Calculated properties

Sc6Nb2C7 (Fm-3m), He interstitial
functional: r2SCAN meta-GGA
binding energy of one added He atom: -0.59 eV
volume that one added He atom takes up: 1.8 Å³
change of the cell's net moment with one He atom added: -0.76 μB

ScHfFe4 (F-43m), (210) surface plane
functional: r2SCAN meta-GGA
surface energy: 2.47 J/m²

CsSc16Hf6Te36 (R3)
functional: r2SCAN+rVV10
bulk modulus: 38 GPa

Cs4BaCaH8 (P4/nmm)
functional: DD-r2SCANH with spin-orbit coupling
excess of the least direct gap over the band gap by DD-r2SCANH: 0.83 eV

Sr2IrTaO6 (P21/c), (110) surface plane
functional: r2SCAN meta-GGA
surface energy: 1.66 J/m²

Lu3GeNb3WO16 (P1)
functional: a fit to the RPA's screening (on r2SCAN's bands)
inverse range of the screening: 1.43 Å⁻¹

MnNi2 (C2/m), (401) surface
functional: r2SCAN meta-GGA
work function: 4.66 eV

ScHfN2 (P4/nmm)
functional: r2SCAN meta-GGA
net magnetic moment: 0.00 μB per atom

CsK5B12O20Br2 (Pm)
functional: PBE0
calculated band gap: 6.98 eV

In2(CN2)3 (Pnnm)
functional: r2SCAN meta-GGA
net magnetic moment: 0.00 μB per atom

Se8S (C2)
functional: r2SCAN+rVV10
shear modulus: 11 GPa
Young's modulus: 27 GPa

Ba2CdAs2 (Pnma)
functional: DD-RSH-CAM with spin-orbit coupling
calculated band gap: 1.00 eV

Mg2Ni2Ir11Cu3Zn2 (Pmm2), (010) surface
functional: r2SCAN meta-GGA
surface energy: 1.72 J/m²

Bi (C2/m)
functional: r2SCAN+rVV10
formation energy: 0.07 eV per atom

PbO (R-3)
functional: HSE06 hybrid DFT
calculated least direct gap: 3.34 eV
density: 7.24 g/cm³
energy above competing phases: 72 meV/atom
lab value: PbO (P4/nmm): smallest direct gap = 2.84 eV (300 K, optical absorption); PbO (phase not stated): density = 9.53 g/cm³

Si2ON2 (Aea2)
functional: r2SCAN meta-GGA
formation energy: -1.82 eV per atom
lab value: Si2ON2 (sinoite, Cmc21): formation enthalpy = -925 kJ/mol (298.15 K)

NaAg3O4 (Pmmm)
functional: r2SCAN meta-GGA
mass that the first step gives off as O2: 7.8 %

Ta2V3S8 (C2/m), (010) surface plane
functional: r2SCAN meta-GGA
surface energy: 0.72 J/m²

CaMgAsI (P3m1)
functional: r2SCAN+rVV10
formation energy: -1.33 eV per atom

Ag4Mg14InSbTe20 (I-4), neutral vacant Ag site, Ag-rich growth conditions
functional: r2SCAN+rVV10
formation energy: 1.09 eV

AgMg7Hg23BS32 (Cm)
functional: HSEsol
volume: 23.8 Å³ per atom

NaY3SiS7 (P63)
functional: r2SCAN meta-GGA
density: 3.66 g/cm³
energy above competing phases: 60 meV/atom
cohesive energy: 5.09 eV/atom
lab value: density = 3.821 g/cm³ (hexagonal, single crystal, calculated from cell, X-ray)

VSe (P63/mmc), nonmagnetic calculation
functional: r2SCAN meta-GGA
density: 6.93 g/cm³
cohesive energy: 4.16 eV/atom
states at Fermi level: 0.925 per eV per atom

Y2Bi2Ni2ThO4 (I4/mmm), (001) surface plane
functional: PET-MAD, on structures that it relaxed and DFT didn't
remark: on the Bi side of (001), nearest to Bi
barrier to splitting gaseous CO2 by a learned potential, which relaxed the structures: 3.18 eV
barrier to splitting adsorbed CO2 by a learned potential, which relaxed the structures: 3.42 eV
transition-state energy for splitting CO2 by a learned potential, which relaxed the structures: 3.18 eV
energy of CO2's fragments side by side by a learned potential, which relaxed the structures: 2.66 eV

Hf6Pb4B3 (R-3m)
functional: r2SCAN meta-GGA
net magnetic moment: 0.00 μB per atom

Pt3AgSn6 (I4/mmm)
functional: r2SCAN meta-GGA
shear modulus: 33 GPa
Young's modulus: 90 GPa

TiAl2Ge (I4/mmm), (114) surface plane
functional: r2SCAN meta-GGA
surface energy: 1.34 J/m²

TaS (P4/nmm), (111) surface plane
functional: r2SCAN+rVV10
surface energy: 0.47 J/m²

BaTa6O16 (Amm2)
functional: HSE06 hybrid DFT
formation energy: -3.00 eV per atom

LuSiBO5 (P21/c)
functional: r2SCAN meta-GGA
density: 5.97 g/cm³
energy above competing phases: 11 meV/atom
cohesive energy: 6.88 eV/atom

Fe2RhBO6 (P212121)
functional: r2SCAN+U
bulk modulus: 207 GPa

C11b MoGe2
functional: r2SCAN+rVV10
bulk modulus: 183 GPa